With DFT (r2SCAN), we obtain for Pb2FeTaO6 (P4/mmm) (remark: not the ground state) an average volume per atom of 13 Å3/atom.

Calculations on monoclinic WAg₂Ni₂ (C2/m) ((001) plane strained biaxially by -1%) with DFT (r2SCAN) yield a longest W–neighbour distance in the first coordination sphere of 3.106 Å.

With AM05, we obtain for PtAuAg2 (R-3m) (+2.4% uniaxial strain along [0001]) an average DOS within approximately ±0.2 eV of the Fermi level of 0.344 states/eV per atom and an average electron speed at the Fermi level of 9.619 10⁵ m/s.

With r²SCAN+D3(BJ), we obtain for monoclinic LiCdCl₃ (C2/m) a ρ_calc of 3.075 g/cm^3, an average nearest-neighbor distance ⟨d_NN⟩ of 2.435 Å, an a of 12.58 Å, a unit cell dimension b of 3.764 Å, a cell parameter along the c axis of 10.31 Å and an interaxial angle β in the conventional cell of 92.25 degrees.

With DFT (r2SCAN), we obtain for tetragonal Hf₄Ru₅Zn (P4/mmm) a formation enthalpy of -0.7 eV/atom.

Calculations on XeF2 (I4/mmm) (+0.75% uniaxial strain along [001]) with HSE06+D3 yield a computed min. direct gap of 4.827 eV and a hole effective mass m_h* harmonically averaged over directions of 1.812 m0.

With DFT (r2SCAN), we obtain for monoclinic CaS₂O₅ (C2/c) (lattice parameters set to CaSe₂O₅ values) a computed band gap E_g of 4.0 eV.

With hybrid DFT (HSE06), we obtain for PbO2 (I41/amd) (+2% biaxial strain in the (100) plane) an average volume per atom of 16 Å3/atom. As measured, unstrained PbO2 (P42/mnm) has a volume of 13.88 Å³/atom (diffraction).

Calculations on orthorhombic Al₃BAs₃Sb (Amm2) (uniaxial strain ε = -2% along [001]) with hybrid DFT (HSE06) yield an average volume per atom of 22 Å3/atom.

With SevenNet-0 (machine-learned potential), we obtain for monoclinic Co₃Cu₂In (C2/m) (remark: without LO-TO splitting) a maximum zone-center phonon frequency (no LO-TO splitting) of 234 cm^-1.

With OFR2, we obtain for orthorhombic bismuth trisulfide (under 4 GPa) a computed band gap E_g of 1.2 eV. In experiments on Bi2S3 (Pnma) at ambient pressure, the band gap is 1.3 eV (298 K).

With SCAN+rVV10, we obtain for orthorhombic TiFe₂B₄ (Immm) (remark: doubtful: it includes the strain energy of another functional's geometry) a formation enthalpy of -0.6 eV/atom.

Calculations on orthorhombic MgAgZn₂Te₄ (Ama2) with HSEsol yield an average DOS within approximately ±0.4 eV of the Fermi level of 0.323 states/eV per atom.

Calculations on orthorhombic Ga₆AlPSb₆ (Imm2) with r²SCAN+D4 (remark: doubtful: it includes the strain energy of another functional's geometry) yield a formation enthalpy of -0.2 eV/atom.

With DFT (r2SCAN), we obtain for rhombohedral Ga₂Al₂B₃As₇ (R3m) ((0001) plane strained biaxially by +3%) an energy relative to the unstrained structure of 19.59 meV/atom and an avg. in-plane stress (+ = tension) of 5.274 GPa.

Calculations on FeCoNi2 (I4/mmm) (+1.2% biaxial strain in the (001) plane) with DFT (r2SCAN) yield an a of 3.523 Å, a cell parameter along the c axis of 7.084 Å, a ρ_calc of 8.770 g/cm^3, an average nearest-neighbor distance ⟨d_NN⟩ of 2.491 Å, a shortest center-to-vertex distance in the Ni coordination polyhedron of 2.491 Å and a longest Ni–neighbour distance in the first coordination sphere of 2.498 Å.

With DFT (PBEsol), we obtain for PdAgZnGa (F-43m) an average DOS within approximately ±0.2 eV of the Fermi level of 0.293 states/eV per atom, an average electron speed at the Fermi level of 11.30 10⁵ m/s, a Voigt–Reuss–Hill shear modulus of 28.52 GPa, an E_Hill of 80.01 GPa, a C11 of 147.7 GPa and a C12 of 131.9 GPa.

With WC, we obtain for tetragonal ZrNbSi₂As₂ (P4mm) a computed band gap E_g of 0.0 eV.

With DFT (r2SCAN), we obtain for rocksalt rubidium fluoride (uniaxial strain ε = +2% along [001]) a CBM effective mass of 0.47 m0.

Calculations on rhombohedral Zn₄Hg₃Se₃Te₄ (R3m) ((0001) plane strained biaxially by -2%) with SevenNet-0 (machine-learned potential) yield an average volume per atom of 29 Å3/atom.

With DFT (r2SCAN), we obtain for hexagonal Ag₉InSn₂ (P-6m2) ((0001) plane strained biaxially by +1.5%) an average volume per atom of 20 Å3/atom.

With rev-vdW-DF2, we obtain for monoclinic InSb₂Se₄ (C2/m) (C2/m-ordered, unlike-pair fraction 47%) a ρ_calc of 5.973 g/cm^3, an average nearest-neighbor distance ⟨d_NN⟩ of 2.800 Å, an a of 25.89 Å, a unit cell dimension b of 4.108 Å, a cell parameter along the c axis of 7.064 Å and an interaxial angle β in the conventional cell of 93.68 degrees.

Calculations on orthorhombic sodium tantalum oxide (Pnma) (under 3 GPa) with SG4 yield a CBM effective mass of 1.38 m0.

Calculations on BaSrAgBi (F-43m) (-2% biaxial strain in the (111) plane) with hybrid DFT (HSE06) yield an energy relative to the unstrained structure of 5.354 meV/atom and an avg. in-plane stress (+ = tension) of -1.174 GPa.

With DFT-LDA, we obtain for monoclinic Rb₂Si₂Se₅ (C2/c) ((001) plane strained biaxially by -3.6%) a computed min. direct gap of 2.188 eV.

Calculations on trigonal GaBNSb (P3m1) (under 1.5 GPa) with DFT (r2SCAN) yield a computed band gap E_g of 0.0 eV.

With hybrid DFT (HSE06), we obtain for tetragonal cesium tin tribromide (P4/mbm) an a of 8.208 Å, a cell parameter along the c axis of 5.901 Å, a ρ_calc of 4.104 g/cm^3, an average nearest-neighbor distance ⟨d_NN⟩ of 3.118 Å, a shortest center-to-vertex distance in the Cs coordination polyhedron of 3.800 Å and a longest Cs–neighbour distance in the first coordination sphere of 4.104 Å. When it is measured, a = 8.179, c = 5.819 Å (270 K, synchrotron X-ray powder diffraction).

Calculations on trigonal Hf₂Sn₃S₄Se₆ (P3m1) ((0001) plane strained biaxially by -0.75%) with DFT-LDA (remark: doubtful: the gap is so narrow that the bands may be inverted) yield a CBM effective mass of 0.48 m0.

Calculations on cubic titanium orthosilicate (F-43m) with rigid-ion Morse (force field) yield a Voigt–Reuss–Hill shear modulus of 34.39 GPa, an E_Hill of 93.32 GPa, a C11 of 132.7 GPa, a C12 of 96.51 GPa, a C44 of 52.79 GPa and a Hill-averaged Poisson ratio of 0.357.

Calculations on triclinic C₅H₄N₂O₃S₂ (P-1) with r²SCAN+D4 (remark: doubtful: it includes the strain energy of another functional's geometry) yield a formation enthalpy of -0.4 eV/atom.

With GW (G0W0 from r²SCAN), we obtain for tetragonal Rb₂SBr₄ (I4/mmm) ([100], [001] shear strain component = +4.5%) a computed band gap E_g of 4.4 eV.

Calculations on Y2CrPt3Si4 (P-4m2) with vdW-DF-C09 yield a magnetic moment of 0.2 Bohr magnetons per atom.